Simulation summary

| Compound | Symmetry | System | Method | Result | lab value |
|---|---|---|---|---|---|
| AlInSe$_{3}$ | Cc | - | r²SCAN | net magnetic moment μ 0.00 μB/atom | - |
| ZnSiAs2 | P-42c | - | r²SCAN | compression modulus 77 GPa | - |
| MoO$_{8}$V$_{2}$ | P-3m1 | - | r2SCAN+D4 | enthalpy of formation -2.28 eV per atom | - |
| galenobismutite (Bi$_{2}$PbS$_{4}$) | - | - | HSE06 | theoretical energy gap 1.59 eV | - |
| Ac2AlP3 | Pnma | - | r²SCAN | enthalpy of formation -1.41 eV per atom | - |
| Ca$_{2}$CdO$_{4}$Sr | R-3m | - | HSE06 with spin-orbit coupling where it matters, over all directions | electron band mass 0.52 mₑ | - |
| GeLa$_{2}$S | I4$_{1}$/amd | - | r²SCAN | mean atomic volume 28.4 A^3/atom | - |
| HfO$_{12}$Sn$_{4}$Zr$_{3}$ | Pc | - | r²SCAN | energy above the convex hull of competing phases 31 meV/atom | - |
| Hf3Ti2TaPd8 | P4/mmm | - | r²SCAN | enthalpy of formation -0.65 eV per atom | - |
| Ir$_{3}$O$_{8}$(100) surface | P2$_{1}$/c | slab: large | r²SCAN | E$_{ads}$ of H$_{2}$O (r2SCAN) -0.24 eV | - |
| Nb2CSe2 | P-3m1 | (0001) surface | r²SCAN | WF 5.27 eV | - |
| Ni$_{3}$Pd$_{3}$Ta$_{2}$ | P4mm | - | r²SCAN | compression modulus 235 GPa | - |
| K$_{2}$Mo$_{3}$O$_{10}$ (potassium trimolybdate) | C2/c | - | r²SCAN | compression modulus 25 GPa | - |
| Al5Si18C20PN4 | Pm | - | HSEsol | theoretical energy gap 2.61 eV | - |
| CrMg$_{2}$O$_{6}$W | P1 | - | r2SCAN+U | surface V_O formation energy 4.34 eV | - |
| AsFeMn | F-43m | - | r²SCAN | mean atomic volume 14.8 A^3/atom | AsFeMn (P4/nmm): volume 14.00 Å³/atom (diffraction) |